Calculated properties

PBEsol predicts that the (100) face of ZrTa2 (I4/mmm, No. 139) (t_film = 8.4 Å) has a ⟨dNN⟩ of 2.765 Å, a vertical distance between the film's topmost and bottommost nuclei of 6.760 Å and a shortest interatomic distance of 2.651 Å.

PBE+rVV10L gives the (0001) face of Hf3Sb (P6_3/mmc, No. 194) (t_film = 10.3 Å) a vacuum work function of 4.18 eV.

PBEsol predicts that the (111) face of Co3Fe (Pm-3m, No. 221) (t_film = 6.0 Å) has an average DOS within approximately ±0.2 eV of the Fermi level of 0.939 states/eV per atom, a spin polarization around the Fermi energy of -66.22 % and a largest local magnetic moment (spin contribution) of 2.636 μB.

PBE+D3(BJ) predicts that Al4Sb3Bi (Pmm2, No. 25) (remark: doubtful) has an effective mass of electrons of 0.15 mₑ.

PBE predicts that the Ti_Pt^× defect in alpha-TiPt (32-atom supercell, Ti-rich conditions) has an energy of formation of 0.03 eV.

PBE+rVV10L predicts that NiRuSi4 (P4/mmm) has an average DOS within approximately ±0.4 eV of the Fermi level of 0.354 states/eV per atom.

vdW-DF-cx gives the (010) face of MgCdZn4O6 (Cm, No. 8) (t_film = 15.1 Å) (remark: doubtful: it includes the strain energy of another functional's geometry) a surface energy σ of 1.27 J/m2.

LDA predicts that Zn6AlGa3O12 (Pm, No. 6) has a V/N of 10.7 Å³ per atom.

PBEsol predicts that the (100) face of Bi2Pd (I4/mmm, No. 139) (t_film = 6.7 Å) (remark: doubtful: it includes the strain energy of another functional's geometry) has a surface energy σ of 0.66 J/m2.

PBEsol predicts that GeSiS4 (I-4, No. 82) has a unit-cell edge length a of 5.546 Å and a lattice parameter c of 8.806 Å.

PBE predicts that the Se_Te^× defect in PtSeTe (P3m1, No. 156) (27-atom supercell, elemental reference states) (remark: doubtful: it includes the strain energy of another functional's geometry) has an energy of formation of -0.17 eV.

LDA predicts that a free-standing 2D crystal of Bi2Te2S (R-3m, No. 166) (number of layers: 2) has a CBM depth below vacuum of 4.84 eV.

When AlAs (zincblende, F-43m) is measured, the density is 3.717 g/cm³ (300 K). PBEsol gives rock-salt AlAs a unit-cell edge length a of 5.256 Å, a crystal density of 4.662 g/cc, a ⟨dNN⟩ of 2.628 Å and a shortest interatomic distance of 2.628 Å.

PBE0@PBE gives the (100) face of K2PtH4 (I4/mmm, No. 139) (t_film = 8.5 Å) a CBM depth below vacuum of 1.72 eV.

PBEsol gives the (100) face of Ir2Co (Immm, No. 71) (t_film = 5.3 Å) (remark: doubtful) a magnetic moment of 0.64 μ_B/atom.

revPBE gives the (110) face of CrFeCoSi (F-43m, No. 216) (t_film = 4.0 Å) an average DOS within approximately ±0.2 eV of the Fermi level of 1.029 states/eV per atom, a spin polarization around the Fermi energy of -8.59 % and a largest local magnetic moment (spin contribution) of 2.736 μB.

PBE gives the Br_Se defect (next to 4 Zn) in CdZn3Se4 (Pmm2, No. 25) (+1.2% biaxial strain in the (100) plane (cubic {110}), 1 in 16 substituted) a unit-cell edge length a of 4.137 Å, a cell parameter along the b axis of 8.386 Å, a lattice parameter c of 5.931 Å, an average of the 4 shortest interatomic distances from the doping site of 2.791 Å and an atomic volume change ΔΩ/Ω0 of 1.494 %.

PBEsol predicts that the (110) face of IrNi2Cu (Pmmm, No. 47) (t_film = 4.2 Å) has a vacuum work function of 5.25 eV.

PET-OMat-S (machine-learned potential) gives the (11-20) face of HfZrVN3 (P3m1, No. 156) (t_film = 9.5 Å) a surface energy σ of 2.17 J/m2.

PBEsol+D3(BJ) predicts that a free-standing 2D crystal of H5As3O10 (P-1, No. 2) (number of layers: 2) has an ionization energy of 7.02 eV.

Measurements on HfPtSi (Pnma) find a volume of 15.91 Å³/atom (diffraction). PET-OMat-S (machine-learned potential) gives HfPtSi (Pnma, No. 62) a V/N of 16.2 Å³ per atom.

PET-OMAD-S (machine-learned potential) predicts that the (010) surface of Ga3PAsSb (Imm2) (6.1 Å film) has a surface energy σ of 0.65 J/m2.

When MnPtSb (half-Heusler, F-43m) is measured, the ordered moment is 4.02 μB (for Mn, spin moment only, XMCD sum rules). PBEsol predicts that MnPtSb (P42/mmc) has an average DOS within approximately ±0.4 eV of the Fermi level of 0.504 states/eV per atom, a spin polarization around the Fermi energy of -18.92 % and a largest local magnetic moment (spin contribution) of 3.949 μB.

MACE-MPA-0 (machine-learned potential) gives the (100) face of LaY3P4 (I4/mmm, No. 139) (t_film = 11.6 Å) a surface energy σ of 0.74 J/m2.

PW91 predicts that the (001) face of Li2MnCoAs2 (P-4m2, No. 115) (t_film = 18.7 Å) (remark: doubtful) has a vacuum work function of 2.89 eV.

PBE predicts that Sn substituting for Al (11-fold site) in Pt2Al3 (P-3m1) (under -0.8% of biaxial strain in the (0001) plane, 1 in 27) (remark: doubtful: it includes the strain energy of another functional's geometry) has a substitutional energy of 1.51 eV.

optB88-vdW gives the V_W^× defect (site 3 of 4) in W4S7Te (P3m1, No. 156) (36-atom supercell, elemental reference states) (remark: doubtful: it includes the strain energy of another functional's geometry) an energy of formation of 5.64 eV.

r2SCAN predicts that Sr2TiPbO6 (P4mm, No. 99) has a V/N of 13.8 Å³ per atom.

PET-OMat-S (machine-learned potential) predicts that a neutral Th vacancy (next to 4 Ge and 3 Si) in Th2SiGe (Pmc21) (32-atom cell, from the pure elements) has an energy of formation of 2.93 eV.

PW91 predicts that the (110) face of tetragonal zircon BiVO4 (I4_1/amd, No. 141) (t_film = 7.7 Å) has an ionization energy of 7.43 eV.

PBEsol predicts that ZrTaMoWSi8 (P2, No. 3) has an E_f of -0.49 eV/atom.

AM05 predicts that the (10-10) face of YSc2N3 (P-3m1, No. 164) (t_film = 5.6 Å) (remark: doubtful: it includes the strain energy of another functional's geometry) has a surface energy σ of 3.26 J/m2.